WC run on orthorhombic tridymite (SiO₂) (#20) finished: average volume per atom = 13.7 A^3/atom [experiment: volume 15.08 Å³/atom (diffraction)]
DFT-PBEsol run on monoclinic ZrSiGeO₆ (#3) finished: average volume per atom = 18.2 A^3/atom
DFT-PBEsol run on tetragonal CaCO (#107) finished: average volume per atom = 13.2 A^3/atom
DFT-PBEsol run on trigonal Cu₂GaAlO₄ (#164) finished: average volume per atom = 10.4 A^3/atom
DFT (LDA) run on monoclinic Ta₂WVO₈ (#10) finished: average volume per atom = 10.8 A^3/atom
DFT-PBEsol run on Zr₂CSn MAX phase (#194) finished: average volume per atom = 17.6 A^3/atom
PET-OMat-S (machine-learned potential) run on zinc-blende SnGe finished: average volume per atom = 30.0 A^3/atom
DFT-PBEsol run on rhombohedral YZnPO (#166) finished: average volume per atom = 16.0 A^3/atom
rev-vdW-DF2 run on alpha-GeS finished: average volume per atom = 20.8 A^3/atom [experiment: volume 20.48 Å³/atom (diffraction)]
WC run on monoclinic HfVO₄ (#7) finished: average volume per atom = 10.4 A^3/atom
DFT-PBEsol run on Ca4OF6 (P42/nmc) finished: average volume per atom = 14.3 A^3/atom
MACE-MPA-0+D3(BJ) (machine-learned potential) run on NbFeSb half-Heusler finished: average volume per atom = 16.7 A^3/atom